Simulation summary

## Sr2LaNbN4 (Pmn21), neutral Nb vacancy, 32-atom cell
r2SCANh results
remark: doubtful: differences from other cells or methods may come from unequal k-meshes, smearings or other settings
largest spin moment on one atom: 1.567 μB

## TlMnCl3 (thallium manganese chloride) (Pnma, #62), (001) facet, 7.2-Å-thick slab
r²SCAN results
largest spin moment on one atom: 4.524 μB

## W2MoVTe8 (P3m1, #156)
r2SCAN+rVV10 results
largest spin moment on one atom: 1.233 μB

## Rb3NiO2 (P41212, #92)
GAM results
largest spin moment on one atom: 0.797 μB

## triclinic copper tungstate
r2SCAN+D3(BJ) results
remark: not the ground state
largest spin moment on one atom: 0.705 μB
lab value: ordered moment = 0.67 μB (triclinic cuproscheelite, for Cu)

## rock-salt plutonium monotelluride (110) surface, 6.5-Å-thick slab
HSEsol results
largest spin moment on one atom: 5.531 μB

## KFeMo2O8 (P-3m1, #164)
GGA-PBEsol results
largest spin moment on one atom: 3.883 μB

## CuZnP2O7 (C2, #5)
r2SCAN+D4 results
largest spin moment on one atom: 0.740 μB